First-principles data

## ordered In<sub>1.5</sub>Al<sub>0.5</sub>O<sub>3</sub> (R3)
MACE-MPA-0 (machine-learned potential) results
volume: 11.9 Å³ per atom

## Sn<sub>5</sub>Te<sub>4</sub> (I4/mmm)
PBEsol results
volume: 31.4 Å³ per atom

## CsCl-type InPd
r²SCAN results
volume: 17.5 Å³ per atom

## Ag<sub>3</sub>Cr<sub>2</sub>Mg<sub>4</sub> (C2/m)
PBE results
volume: 19.2 Å³ per atom

## brookite TiO<sub>2</sub>
r²SCAN results
volume: 10.7 Å³ per atom
experimental value: volume = 10.72 Å³/atom (diffraction)

## cinnabar HgTe
r2SCAN+rVV10 results
volume: 31.2 Å³ per atom
experimental value: HgTe (F-43m): volume = 34.01 Å³/atom (diffraction)

## Ta<sub>2</sub>ZrSi<sub>2</sub>Ge (Cmmm), at 15 GPa
PBE results
volume: 15.6 Å³ per atom

## InAuSn<sub>2</sub> (Fm-3m)
PBE results
volume: 24.9 Å³ per atom

## MoZrN<sub>2</sub> (P-3m1), +0.5% biaxial strain parallel to (11-20)
PBE results
volume: 11.2 Å³ per atom

## ZnB2CSi (Pmn21)
PBEsol results
volume: 12.4 Å³ per atom

## TaLi<sub>3</sub>O<sub>4</sub> (Pmn2<sub>1</sub>), uniaxial strain ε = -0.5% along [001]
PBEsol results
volume: 11.1 Å³ per atom
experimental value: unstrained TaLi3O4 (C2/c): volume = 9.43 Å³/atom (293 K, diffraction)

## TaLiO<sub>3</sub> (Pnma)
PBEsol results
volume: 10.1 Å³ per atom
experimental value: TaLiO3 (R3c): volume = 10.57 Å³/atom (293 K, diffraction)

## Al<sub>4</sub>Te<sub>2</sub>SeS (Pm)
PBE+D3(BJ) results
volume: 26.7 Å³ per atom

## Zn<sub>3</sub>Cd<sub>2</sub>S<sub>4</sub>Te (R3m)
PW91 results
volume: 24.4 Å³ per atom

## Na2Se (P63/mmc), at 0.5 GPa
LDA results
volume: 21.0 Å³ per atom
experimental value: Na2Se (Fm-3m) at ambient pressure: volume = 26.31 Å³/atom (diffraction)

## CuLuNI (P3m1)
revPBE results
volume: 21.2 Å³ per atom

## RhCo2 (P-3m1), -1% biaxial strain in the (0001) plane
PBEsol results
volume: 11.5 Å³ per atom

## GeSiN2O (P21), +1.5% biaxial strain in the (100) plane
PBE results
volume: 13.5 Å³ per atom

## hexagonal close-packed Nb
PBE results
volume: 18.6 Å³ per atom
experimental value: Nb (Im-3m): volume = 17.98 Å³/atom (diffraction)

## CsNaF2 (P4/mmm)
PET-OMat-S (machine-learned potential) results
volume: 22.9 Å³ per atom

## NiCuCo (P3m1)
PBEsol results
volume: 10.7 Å³ per atom

## ordered Sc<sub>0.6</sub>Al<sub>0.4</sub>N (C2/m), uniaxial strain ε = +0.75% along [100]
PBEsol results
volume: 10.1 Å³ per atom

## MgGe<sub>2</sub>TiO<sub>5</sub> (P3m1)
r2SCAN+rVV10 results
volume: 14.1 Å³ per atom

## SnSi2O6 (C2), +1.5% uniaxial strain along [100]
PET-MAD-S 1.6 (machine-learned potential) results
volume: 14.4 Å³ per atom